tetragonal LuFe2B2C (I4/mmm); PET-OMat-S (machine-learned potential); cell volume per atom: 10.8 Å³ per atom
monoclinic Au4N3Cl3 (C2); DFT (PBEsol); lattice constant a: 11.88 Å; b: 5.601 Å; length of lattice vector c: 6.858 Å; density: 8.318 g/cm3; mean nearest-neighbor separation: 2.121 Å; interaxial angle β in the conventional cell: 125.0 °
NbTiS4 (P-6m2); GFN1-xTB (tight binding) (remark: without LO-TO splitting); highest optical phonon frequency at Γ: 344 cm-1
orthorhombic ordered W0.75Mo0.25S2 (Imm2), +0.75% [100]/[010] shear strain; PBE+D3(BJ); mean nearest-neighbor separation: 2.404 Å; minimum distance from Mo to its nearest neighbors: 2.401 Å; distance from molybdenum to the furthest atom in its first coordination sphere: 2.406 Å
nickeline (NiAs); DFT (PBEsol); cell volume per atom: 13.9 Å³ per atom [experiment: volume 14.07 Å³/atom (diffraction)]
orthorhombic ordered Na0.5Li0.5C (Imm2); SevenNet-l3i5 (machine-learned potential); cell volume per atom: 15.5 Å³ per atom
trigonal ordered InSe0.75S0.25 (P3m1), P3m1 ordering, 0% unlike pairs; PET-OMAD-S+D3(BJ) (machine-learned potential); relative energy vs. the P3m1 ordering with 17% heteroatomic pairs: -0.011 meV/atom
rhombohedral CaNi4O8 (R-3m); optB86b-vdW; net magnetization: 0.14 μ_B/atom
MoPt (P-3m1), on the lattice of MoRu; PW91; DOS near EF (about ±0.2 eV): 1.101 states/eV per atom
rhombohedral GaAlO3 (R-3), R-3 ordering, 38% unlike pairs; SevenNet-0 (machine-learned potential); cell volume per atom: 9.4 Å³ per atom
tetragonal CuAgCl2 (P-4m2), P = 4 GPa; GW (G0W0@PBE); computed minimum direct band gap: 1.161 eV
Hf2ZrNbO8 (Pmm2), -1.5% biaxial strain in the (001) plane; DFT (PBEsol) (remark: doubtful); DOS near EF (about ±0.4 eV): 0.265 states/eV per atom